Computed values

damiaoite (In2Pt) by r2SCAN+rVV10 → volume 21.6 Å³ per atom [experimental value: volume = 21.48 Å³/atom (diffraction)]
NiDyB4 [I4/mmm, no. 139] by r²SCAN → volume 9.9 Å³ per atom
RhLaSr3O6 [R-3c, no. 167] by r²SCAN → volume 14.8 Å³ per atom
Ni2NdAs2 [P4/nmm, no. 129] by r²SCAN → volume 16.5 Å³ per atom [experimental value: volume = 16.15 Å³/atom (diffraction)]
chromium(III) oxychloride [Pmmn, no. 59] by r2SCAN+U+rVV10 → volume 15.8 Å³ per atom
Ruddlesden-Popper HfSr2O4 by r²SCAN → volume 15.2 Å³ per atom
AlInCl4 [I4_1/a, no. 88] by r2SCAN+rVV10 → volume 28.2 Å³ per atom [experimental value: AlInCl4 (Pnma): volume = 29.78 Å³/atom (298 K, diffraction)]
PtLu [Cmcm, no. 63] by r²SCAN → volume 20.8 Å³ per atom
HgPt4Mg3 [P4/mmm, no. 123] by r²SCAN → volume 16.0 Å³ per atom
rubidium calcium hydride [Pm-3m, no. 221] by r²SCAN → volume 18.4 Å³ per atom [experimental value: volume = 18.80 Å³/atom (diffraction)]
Rh6Ce2Ba [R-3m, no. 166] by PBE → volume 19.0 Å³ per atom
CaBaLi2H6 [P4/mmm, no. 123] by r²SCAN → volume 11.1 Å³ per atom
AlPtLi2 [F-43m, no. 216] by r2SCAN+rVV10 → volume 13.5 Å³ per atom [experimental value: volume = 13.47 Å³/atom (diffraction)]
InScSi [Cmcm, no. 63] by r²SCAN → volume 20.2 Å³ per atom
Sn2MgO5 [Cmcm, no. 63] by r2SCAN+rVV10 → volume 12.9 Å³ per atom
alpha-gallium oxide by r²SCAN → volume 9.6 Å³ per atom [experimental value: Ga2O3 (C2/m): volume = 10.44 Å³/atom (273 K, diffraction)]